Q: What does GAM give for an I substitutional on Se in monoclinic Cu2HgGeS3Se (space group Cm) (1 of 4 replaced) (remark: doubtful: it includes the strain energy of another functional's geometry)?
A: The energy of substitution is 0.87 eV.

Q: What does r2SCAN+D3(BJ)-ATM+SOC give for the orthorhombic AuIn3(001) surface (space group Pmmn) (d_slab = 18.1 Å) (remark: doubtful)?
A: The electronic DOS in a window of about ±0.2 eV centered on the Fermi energy is 0.362 states/eV per atom.

Task: estimate the DFT-LDA result for a Sn substitutional on Li (site 1 of 3) in rhombohedral Li7TaO6 (space group R3) (1 of 14 replaced) (remark: doubtful: it includes the strain energy of another functional's geometry).
Answer: energy of substitution 5.78 eV

Q: What does DFT (PBEsol) give for monoclinic YScTaNbO8 (space group P2)?
A: The mean bond length at the Sc site for 6-fold coordination is 2.143 Å and the mean bond length at the Y site for 6-fold coordination is 2.252 Å.

Q: What does DFT (PBEsol) give for orthorhombic MnCu5Ge2 (space group Amm2) (remark: not the ground state)?
A: The ΔH_f is 0.01 eV/atom.

Task: estimate the PBEsol+D3 result for monoclinic InSbSe (space group Pm).
Answer: theoretical lowest direct band-gap energy E_dir 1.137 eV

Task: estimate the r2SCAN-L result for a Na substitutional on Sr (site 2 of 3) in trigonal Sr3Mn2FeO9 (space group P3m1) (1 of 9 replaced).
Answer: electronic DOS in a window of about ±0.4 eV centered on the Fermi energy 0.208 states/eV per atom, spin polarization ratio near the Fermi energy 32.81 %, total spin magnetic moment of the cell 11 μ_B and max. atomic spin moment m_s 2.844 μ_B

Q: What does DFT (PBEsol) give for the orthorhombic GaAlS3(010) surface (space group Pnma) (d_slab = 7.1 Å)?
A: The electron affinity χ is 3.96 eV.

When BaZr0.5Sn0.5O3 (alloy, Pm-3m) is measured, the band gap is 4.2 eV (UV-vis diffuse reflectance at room temperature).
Q: What does SCAN give for cubic Ba2ZrSnO6 (space group Fm-3m)?
A: The theoretical largest energy gap near the Fermi level is 4.707 eV and the theoretical energy gap between occupied and unoccupied states is 4.707 eV.

Task: estimate the PET-MAD-S 1.6 (machine-learned potential) result for FrPbCO3F (space group P-6m2).
Answer: cell volume per atom 18.7 Å3/atom

Task: estimate the PBEsol+D3(BJ) result for the orthorhombic MgZnS2(001) surface (space group Pnma) (d_slab = 6.9 Å).
Answer: ionization potential 6.30 eV

Q: What does HSE06 hybrid DFT give for orthorhombic CsLiFeS2 (space group Cmme)?
A: The theoretical largest energy gap near the Fermi level is 1.889 eV, the theoretical energy gap between occupied and unoccupied states is 1.889 eV and the max. atomic spin moment m_s is 3.526 μ_B.

Q: What does r2SCAN meta-GGA give for a P substitutional on Se in tetragonal Hg4SeTe3 (space group P-4m2) (1 of 4 replaced)?
A: The lattice parameter along the a axis is 4.571 Å, the unit cell dimension c is 12.90 Å, the mean dopant-site bond length (CN = 4) is 2.486 Å and the lattice volume change on a per-atom basis is -1.279 %.

Task: estimate the HSE06 hybrid DFT result for the (10-11) surface of In6Al7 (space group R-3m) (4.8 Å film).
Answer: theoretical band-gap energy 0.00 eV

Q: What does r2SCAN+SOC give for a neutral missing N atom in monoclinic ZrTiN (space group C2/m) (36-atom host supercell)?
A: The electronic DOS in a window of about ±0.4 eV centered on the Fermi energy is 0.694 states/eV per atom.

Q: What does optB88-vdW give for Ba6Au3Sb2As (space group Immm) (remark: doubtful)?
A: The m_e* is 0.14 m₀.